- Mn5Pt7 in Pmmm: r2SCAN meta-GGA V/N 14.9 Å^3/atom
- GaCuGeSiAsP₃ in P1, No. 1: HSE06 hybrid DFT V/N 19.6 Å^3/atom
- MgSb₂Te₄ in R3̄m, No. 166: r²SCAN+D4 V/N 31.7 Å^3/atom
- AlGa₂InSb₄ in P4̄2m, No. 111: r²SCAN+rVV10 V/N 30.1 Å^3/atom
- CoCuO₂ in P4₂/mmc, No. 131: r²SCAN+U V/N 11.3 Å^3/atom; vs experiment: CoCuO2 (R-3m): volume 10.05 Å³/atom (diffraction)
- GeSe₂ in I4₁/a, No. 88: HSE06+D3 V/N 27.3 Å^3/atom
- AlScO₃ in P6̄m2, No. 187: r2SCAN meta-GGA V/N 10.4 Å^3/atom; vs experiment: AlScO3 (Pnma): volume 9.30 Å³/atom (diffraction)
- SiOF₆ in Cm, No. 8: r²SCAN+rVV10 V/N 13.8 Å^3/atom
- Cu₂Mg₂Ca₃As₄ in P3̄m1, No. 164: r2SCAN meta-GGA V/N 21.3 Å^3/atom
- ZrBaTe₃ in P6₃/mmc, No. 194: r²SCAN+rVV10 V/N 34.5 Å^3/atom
- ZnIn3As3Te in Cm: r²SCAN+rVV10 V/N 28.1 Å^3/atom
- MgI₂ in Ibam, No. 72: HSE06 hybrid DFT V/N 53.3 Å^3/atom; vs experiment: MgI2 (P-3m1): volume 34.18 Å³/atom (150 K, diffraction)
- AgLiCl₂ in R3̄m, No. 166: r²SCAN+rVV10 V/N 18.8 Å^3/atom
- Ti₄CoN₃ in P6₃/mmc, No. 194: r2SCAN meta-GGA V/N 10.7 Å^3/atom
- Mg₂Lu₃N₄ in R3̄m, No. 166: DFT (PBEsol) V/N 12.6 Å^3/atom
- Li2CaSnGeTe4 in Cm: r²SCANh V/N 28.5 Å^3/atom